First-principles data

Q: What does Boltzmann equation in r²SCAN give for NaGdPd2F8 (I422)?
A: The off-diagonal share of the lattice thermal conductivity at 300 K from r2SCAN Boltzmann transport is 9.58 % and the mean phonon Γ/ω at 300 K (r2SCAN BTE) is 3.66 %.

Task: estimate the Boltzmann equation in r²SCAN+rVV10 result for La4PtSe3 (Cmmm).
Answer: off-diagonal share of the lattice thermal conductivity at 300 K from r2SCAN Boltzmann transport 1.52 % and mean phonon Γ/ω at 300 K (r2SCAN BTE) 0.69 %

Task: estimate the Boltzmann equation in r²SCAN result for La3MnFeS7 (P6_3).
Answer: off-diagonal share of the lattice thermal conductivity at 300 K from r2SCAN Boltzmann transport 15.27 % and average frequency-normalised phonon broadening at 300 K at the r2SCAN level 2.6 %

Q: What does Boltzmann equation in r²SCAN give for La2MgGeO6 (R-3)?
A: The off-diagonal share of the lattice thermal conductivity at 300 K from r2SCAN Boltzmann transport is 12.06 %, the κph anisotropy ratio (max/min, 300 K, r2SCAN-BTE) is 1.38, the lowest directional κL at 300 K (r2SCAN, phonon BTE) is 2.82 W m⁻¹ K⁻¹, the average frequency-normalised phonon broadening at 300 K at the r2SCAN level is 2.9 % and the average κL at 300 K (BTE, r2SCAN) is 3.18 W m⁻¹ K⁻¹.

Q: What does Boltzmann equation in r²SCAN give for scandium zirconate (Sc4Zr3O12) (P-1)?
A: The off-diagonal share of the lattice thermal conductivity at 300 K from r2SCAN Boltzmann transport is 19.56 %, the κph anisotropy ratio (max/min, 300 K, r2SCAN-BTE) is 1.30, the lowest directional κL at 300 K (r2SCAN, phonon BTE) is 3.59 W m⁻¹ K⁻¹, the mean phonon Γ/ω at 300 K (r2SCAN BTE) is 3.45 %, the average κL at 300 K (BTE, r2SCAN) is 4.02 W m⁻¹ K⁻¹ and the average lattice thermal conductivity at 300 K for a grain size of 20 nm (r2SCAN) is 2.27 W m⁻¹ K⁻¹.

Q: What does Boltzmann equation in r²SCAN give for mayenite electride (C12A7:e-)?
A: The off-diagonal share of the lattice thermal conductivity at 300 K from r2SCAN Boltzmann transport is 18.38 % and the mean phonon Γ/ω at 300 K (r2SCAN BTE) is 2.04 %.

Task: estimate the Boltzmann equation in r²SCAN result for In5P3S3 (Pmm2).
Answer: off-diagonal share of the lattice thermal conductivity at 300 K from r2SCAN Boltzmann transport 1.01 %, κph anisotropy ratio (max/min, 300 K, r2SCAN-BTE) 2.52, lowest directional κL at 300 K (r2SCAN, phonon BTE) 4.13 W m⁻¹ K⁻¹, mean phonon Γ/ω at 300 K (r2SCAN BTE) 1.11 % and average κL at 300 K (BTE, r2SCAN) 6.93 W m⁻¹ K⁻¹

Task: estimate the Boltzmann equation in r²SCAN result for Cu2GaAlSe4 (I-4).
Answer: off-diagonal share of the lattice thermal conductivity at 300 K from r2SCAN Boltzmann transport 1.46 %, κph anisotropy ratio (max/min, 300 K, r2SCAN-BTE) 1.00, lowest directional κL at 300 K (r2SCAN, phonon BTE) 6.78 W m⁻¹ K⁻¹, mean phonon Γ/ω at 300 K (r2SCAN BTE) 1.74 % and average lattice thermal conductivity at 300 K (r2SCAN) 6.79 W m⁻¹ K⁻¹

Q: What does Boltzmann equation in r²SCAN give for Zn3MoN4 (Pmn21)?
A: The off-diagonal share of the lattice thermal conductivity at 300 K from r2SCAN Boltzmann transport is 1.00 %, the κph anisotropy ratio (max/min, 300 K, r2SCAN-BTE) is 1.21, the lowest directional κL at 300 K (r2SCAN, phonon BTE) is 28.99 W m⁻¹ K⁻¹, the mean phonon Γ/ω at 300 K (r2SCAN BTE) is 1.10 % and the average κL at 300 K (BTE, r2SCAN) is 31.49 W m⁻¹ K⁻¹.

Q: What does Boltzmann equation in r²SCAN+rVV10 give for ZnInAsTe (R3m)?
A: The off-diagonal share of the lattice thermal conductivity at 300 K from r2SCAN Boltzmann transport is 1.00 %, the κph anisotropy ratio (max/min, 300 K, r2SCAN-BTE) is 1.24, the lowest directional κL at 300 K (r2SCAN, phonon BTE) is 10.56 W m⁻¹ K⁻¹, the mean phonon Γ/ω at 300 K (r2SCAN BTE) is 1.60 % and the mean phonon thermal conductivity κph at 300 K calculated using r2SCAN with van der Waals corrections is 12.3 W m⁻¹ K⁻¹.

Task: estimate the Boltzmann equation in r²SCAN result for Sr3Lu4O9 (R3).
Answer: off-diagonal share of the lattice thermal conductivity at 300 K from r2SCAN Boltzmann transport 12.46 %, lattice thermal conductivity anisotropy κ_max/κ_min at 300 K (r2SCAN) 1.21, κ_lat along the lowest-conductivity axis (T = 300 K, r²SCAN) 3.53 W m⁻¹ K⁻¹, average frequency-normalised phonon broadening at 300 K at the r2SCAN level 3.3 % and average κL at 300 K (BTE, r2SCAN) 3.77 W m⁻¹ K⁻¹

Task: estimate the Boltzmann equation in r²SCAN result for K2PdP2 (Cmcm).
Answer: off-diagonal share of the lattice thermal conductivity at 300 K from r2SCAN Boltzmann transport 11.75 %, lattice thermal conductivity anisotropy κ_max/κ_min at 300 K (r2SCAN) 1.83, κ_lat along the lowest-conductivity axis (T = 300 K, r²SCAN) 0.80 W m⁻¹ K⁻¹, average frequency-normalised phonon broadening at 300 K at the r2SCAN level 3.5 % and average κL at 300 K (BTE, r2SCAN) 1.07 W m⁻¹ K⁻¹

Q: What does Boltzmann equation in r²SCAN give for Cu2MgGeTe4 (I-42m)?
A: The off-diagonal share of the lattice thermal conductivity at 300 K from r2SCAN Boltzmann transport is 1.29 %, the κph anisotropy ratio (max/min, 300 K, r2SCAN-BTE) is 1.23, the lowest directional κL at 300 K (r2SCAN, phonon BTE) is 5.51 W m⁻¹ K⁻¹, the average frequency-normalised phonon broadening at 300 K at the r2SCAN level is 1.4 % and the average κL at 300 K (BTE, r2SCAN) is 6.38 W m⁻¹ K⁻¹.

Task: estimate the Boltzmann equation in r²SCAN result for Ba2InTaO6 (Fm-3m).
Answer: off-diagonal share of the lattice thermal conductivity at 300 K from r2SCAN Boltzmann transport 5.75 %, κph anisotropy ratio (max/min, 300 K, r2SCAN-BTE) 1.00, lowest directional κL at 300 K (r2SCAN, phonon BTE) 6.65 W m⁻¹ K⁻¹, mean phonon Γ/ω at 300 K (r2SCAN BTE) 2.08 % and average lattice thermal conductivity at 300 K (r2SCAN) 6.65 W m⁻¹ K⁻¹

Q: What does Boltzmann equation in r²SCAN+rVV10 give for Be2C (Fm-3m)?
A: The off-diagonal share of the lattice thermal conductivity at 300 K from r2SCAN Boltzmann transport is 0.69 %, the κph anisotropy ratio (max/min, 300 K, r2SCAN-BTE) is 1.00, the lowest directional κL at 300 K (r2SCAN, phonon BTE) is 110.95 W m⁻¹ K⁻¹, the mean phonon Γ/ω at 300 K (r2SCAN BTE) is 0.45 % and the average κL at 300 K (BTE, r2SCAN) is 110.95 W m⁻¹ K⁻¹.
Experimentally, Be2C (Fm-3m) has a thermal conductivity of 20.9 W/(m K) (ceramic, 293 to 697 K, hot-pressed or sintered).

Task: estimate the Boltzmann equation in r²SCAN result for La2InO2 (I4/mmm).
Answer: off-diagonal share of the lattice thermal conductivity at 300 K from r2SCAN Boltzmann transport 2.39 % and mean phonon Γ/ω at 300 K (r2SCAN BTE) 2.61 %

Q: What does Boltzmann equation in r²SCAN give for chalcopyrite lithium selenoindate?
A: The off-diagonal share of the lattice thermal conductivity at 300 K from r2SCAN Boltzmann transport is 1.19 %, the κph anisotropy ratio (max/min, 300 K, r2SCAN-BTE) is 1.35, the lowest directional κL at 300 K (r2SCAN, phonon BTE) is 6.31 W m⁻¹ K⁻¹, the mean phonon Γ/ω at 300 K (r2SCAN BTE) is 1.23 % and the average lattice thermal conductivity at 300 K (r2SCAN) is 7.06 W m⁻¹ K⁻¹.
As measured, LiInSe2 (Pna21) has a thermal conductivity of 4.9 W/(m K) (295 K).

Task: estimate the Boltzmann equation in r²SCAN result for alpha-tin(II) tungstate.
Answer: off-diagonal share of the lattice thermal conductivity at 300 K from r2SCAN Boltzmann transport 33.00 %, κph anisotropy ratio (max/min, 300 K, r2SCAN-BTE) 1.17, lowest directional κL at 300 K (r2SCAN, phonon BTE) 1.62 W m⁻¹ K⁻¹, mean phonon Γ/ω at 300 K (r2SCAN BTE) 6.80 % and average κL at 300 K (BTE, r2SCAN) 1.72 W m⁻¹ K⁻¹

Task: estimate the Boltzmann equation in r²SCAN result for cadmium metagermanate (CdGeO3) (C2/c).
Answer: off-diagonal share of the lattice thermal conductivity at 300 K from r2SCAN Boltzmann transport 10.00 %, κph anisotropy ratio (max/min, 300 K, r2SCAN-BTE) 1.52, lowest directional κL at 300 K (r2SCAN, phonon BTE) 3.03 W m⁻¹ K⁻¹, mean phonon Γ/ω at 300 K (r2SCAN BTE) 2.30 % and average κL at 300 K (BTE, r2SCAN) 3.61 W m⁻¹ K⁻¹

Task: estimate the Boltzmann equation in r²SCAN result for MgGa2SiN4 (I-42m).
Answer: off-diagonal share of the lattice thermal conductivity at 300 K from r2SCAN Boltzmann transport 0.16 %, κph anisotropy ratio (max/min, 300 K, r2SCAN-BTE) 1.10, lowest directional κL at 300 K (r2SCAN, phonon BTE) 80.92 W m⁻¹ K⁻¹, mean phonon Γ/ω at 300 K (r2SCAN BTE) 0.37 % and average lattice thermal conductivity at 300 K (r2SCAN) 86.3 W m⁻¹ K⁻¹

Q: What does Boltzmann equation in r²SCAN give for Mg3ZnO4 (Pm-3m)?
A: The off-diagonal share of the lattice thermal conductivity at 300 K from r2SCAN Boltzmann transport is 2.68 %, the κph anisotropy ratio (max/min, 300 K, r2SCAN-BTE) is 1.00, the κ_lat along the lowest-conductivity axis (T = 300 K, r²SCAN) is 23.2 W m⁻¹ K⁻¹, the mean phonon Γ/ω at 300 K (r2SCAN BTE) is 1.51 % and the average κL at 300 K (BTE, r2SCAN) is 23.15 W m⁻¹ K⁻¹.

Task: estimate the Boltzmann equation in r²SCAN result for tetraboron carbide (B4C) (Cm).
Answer: off-diagonal share of the lattice thermal conductivity at 300 K from r2SCAN Boltzmann transport 0.21 %, κph anisotropy ratio (max/min, 300 K, r2SCAN-BTE) 1.16, lowest directional κL at 300 K (r2SCAN, phonon BTE) 144.21 W m⁻¹ K⁻¹, mean phonon Γ/ω at 300 K (r2SCAN BTE) 0.18 % and average lattice thermal conductivity at 300 K (r2SCAN) 154.91 W m⁻¹ K⁻¹
In the lab, B4C (R-3m) shows a thermal conductivity of 27 W/(m K) (ceramic, 298 K, typical recommended value).

Q: What does Boltzmann equation in r²SCAN give for rosiaite-type calcium metaantimonate?
A: The off-diagonal share of the lattice thermal conductivity at 300 K from r2SCAN Boltzmann transport is 1.66 %, the κph anisotropy ratio (max/min, 300 K, r2SCAN-BTE) is 2.72, the lowest directional κL at 300 K (r2SCAN, phonon BTE) is 6.11 W m⁻¹ K⁻¹, the average frequency-normalised phonon broadening at 300 K at the r2SCAN level is 0.9 % and the average lattice thermal conductivity at 300 K (r2SCAN) is 13.1 W m⁻¹ K⁻¹.

Task: estimate the Boltzmann equation in r²SCAN result for BaPbTeO6 (P312).
Answer: off-diagonal share of the lattice thermal conductivity at 300 K from r2SCAN Boltzmann transport 3.09 %, κph anisotropy ratio (max/min, 300 K, r2SCAN-BTE) 1.61, lowest directional κL at 300 K (r2SCAN, phonon BTE) 2.74 W m⁻¹ K⁻¹, mean phonon Γ/ω at 300 K (r2SCAN BTE) 1.72 %, average κL at 300 K (BTE, r2SCAN) 3.85 W m⁻¹ K⁻¹ and average lattice thermal conductivity at 300 K for a grain size of 20 nm (r2SCAN) 1.7 W m⁻¹ K⁻¹